Calculated properties

According to GGA-PBEsol, RuTa (space group P4/nmm, No. 129) has a volume of 15.7 Å³ per atom. Experimentally, RuTa (P4/mmm) has a volume of 15.79 Å³/atom (diffraction).
At the HSE level, GaScRbF7 (space group Amm2, No. 38) shows a calculated band gap of 7.18 eV.
According to HSE, Rb2SiH6 (space group Fm-3m) has a calculated smallest direct gap of 3.567 eV and a hole mass (harmonic mean over directions) of 1.419 m_e.
According to HSE, Pt4AuNi5 (space group P4/mmm) (spins ferromagnetic) has a net moment of 0.70 μB per atom.
According to HSE, tetragonal VLaO4 (space group I4_1/amd, No. 141) ([100] axis strained uniaxially by -1%) has a calculated band gap of 4.51 eV. Experiment gives unstrained VLaO4 (monoclinic monazite, P21/c) a band gap of 3.4 eV (powder, 300 K, diffuse reflectance).
According to HSE, FeYC2 (space group P4/nmm, No. 129) has a density of states within about 0.2 eV of the Fermi level of 0.340 states/eV per atom, a spin polarisation near the Fermi level of 4.24 % and a largest spin moment on one atom of 2.199 μB.
At the vdW-DF-C09 level, Ir4FeSr2Ge3 (space group P-4m2, No. 115) shows a density of states within about 0.2 eV of the Fermi level of 0.572 states/eV per atom, a spin polarisation near the Fermi level of -33.90 % and a largest spin moment on one atom of 2.806 μB.
According to vdW-DF-cx, MgSn2ZnO4 (space group Imm2) has a volume of 16.9 Å³ per atom.
According to r²SCAN, UCu2P2O10 (space group C2/m) has a transverse speed of sound in a polycrystal of 2.662 km/s and an elastic Debye temperature of 376.9 K.
According to PET-OMat-S (machine-learned potential), MnV2 (space group P-3m1, No. 164) has a shear modulus (Hill average) of 68.54 GPa, a Young's modulus (Hill average) of 185.5 GPa, an elastic constant C11 of 294.7 GPa, an elastic constant C12 of 155.7 GPa, an elastic constant C13 of 180.3 GPa and an elastic constant C33 of 275.8 GPa.
At the GGA-PBEsol level, Ni6CoFe5 (space group Cmmm, No. 65) shows a calculated band gap of 0.00 eV.
At the GGA-PBEsol level, Zn3Cr (space group I4/mmm, No. 139) (FM state) shows a density of states within about 0.4 eV of the Fermi level of 0.521 states/eV per atom, a spin polarisation near the Fermi level of -5.90 % and a largest spin moment on one atom of 2.637 μB.